Formula, Space group, Case, Theory, Remark, Electron work function [eV], observed
AgCu2Sn, Pmn21, "(100) surface, 8.9 Å film", DFT-r2SCAN, -, 4.55, -
PtZnGa₂Al₂ intermetallic, R3m, "(0 1 0) surface, 4.2 Å film", DFT-PBEsol, -, 4.40, -
lanthanum manganese silicide LaMn₂Si₂, I4/mmm, "(1 0 1) surface, 7.5 Å film", DFT-PBE, -, 4.35, -
FeCo₂Pd₂ intermetallic, C2/m, "(0 0 1) surface, 10.4 Å film", DFT (LDA), -, 4.80, -
ZrTaS₂Se₂, Pm, "ultrathin sheet, 1 layer", rev-vdW-DF2, doubtful, 5.34, -
Heusler LiAg₂In, -, "(1 1 0) surface, 7.1 Å film", DFT-r2SCAN, doubtful: the cell's symmetry or starting geometry may have kept it from a lower structure, 4.12, -
TiW4, C2/m, "(001) surface, 8.2 Å film", DFT-PBE, -, 4.09, -
platinum palladium silicide PtPdSi₂, Pmn2₁, "(0 1 0) surface, 11.1 Å film", DFT-PBE, -, 4.83, -
graphite (C), P63/mmc, "sheet, 1 layer", r2SCAN+rVV10, doubtful, 4.28, "C (graphene, P63/mmc): work function = 4.39 eV (monolayer, threshold X-PEEM)"
GeSb₂Te₄, R3m, "ultrathin sheet, 2 layers", rev-vdW-DF2, doubtful, 5.29, -
Sb₂Se₂Te, -, "point defect V_Sb× (next to 6 Se) in a sheet, under -1.5% of biaxial strain in its plane, 35-atom cell", DFT-r2SCAN, doubtful, 5.68, -
titanium arsenide TiAs, P6₃/mmc, "(112̄0) surface, 3.6 Å film", DFT-PBE, -, 4.87, -
Nb, -, "(110)-oriented film, about 9 Å thick, with Au for the outermost Nb", DFT-PBE, -, 4.61, -
Fe2Ni3, -, "(001) film, about 13 Å thick ({110} on the underlying cubic axes), with Pt for the outermost Ni", AM05, -, 4.80, -
rutile VO₂, -, "(0 0 1) surface, 8.2 Å film", revPBE, -, 4.29, VO2 (P21/c): work function = 4.81 eV
TiNbRu₂ intermetallic, Fm3̄m, "(1 1 0) surface, 8.7 Å film", DFT-r2SCAN, -, 4.52, -